DFT results

crystal & symmetry & case & functional & remark & result & observed \\
\hline
rhombohedral cesium hexafluoroaurate (CsAuF$_{6}$) & R$\bar{3}$m & - & r2SCAN+SOC & - & volume 18.6 Å^3/atom & - \\
tetragonal ordered BeGe$_{0.5}$Si$_{0.5}$As$_{2}$ & I$\bar{4}$ & - & BEEF-vdW & - & hole conductivity effective mass (directional harmonic mean) 0.204 m0 & - \\
tetragonal Sr$_{2}$CuInO$_{3}$S & P4/nmm & - & LDA+U & - & CBM effective mass 0.24 m0 & - \\
Y2CuTe & R3m & on the lattice of Y2PdTe & r²SCAN & - & in-plane ρ$_{0}$ × λ (⊥ c) 20.58 10⁻¹⁶ Ω m²; product of resistivity and electron mean free path along the c direction 17.64 10⁻¹⁶ Ω m² & - \\
cubic ZrMoW$_{4}$ & F$\bar{4}$3m & - & r²SCAN & - & density of states within about 0.2 eV of the Fermi energy 1.020 states/eV per atom; direction-averaged Drude plasma frequency 3.807 eV; directionally averaged resistivity–mean free path product 12.00 10⁻¹⁶ Ω m² & - \\
trigonal scandium oxysulfide (Sc$_{2}$O$_{2}$S) & P$\bar{3}$m1 & - & LDA & - & CBM effective mass 0.80 m0 & - \\
monoclinic ordered In$_{0.5}$Ga$_{0.5}$S$_{0.25}$Se$_{0.75}$ & Pm & - & r2SCAN+D4 & - & formation energy -0.68 eV/atom & - \\
h-boron nitride & P6$_{3}$/mmc & - & r2SCAN+rVV10 & doubtful: differences from other cells or methods may come from unequal k-meshes, smearings or other settings; without LO-TO splitting & highest optical phonon frequency at Γ 1371 cm⁻¹ & highest zone-centre phonon 1367 cm⁻¹ (hexagonal, AA' stacking, infrared spectroscopy) \\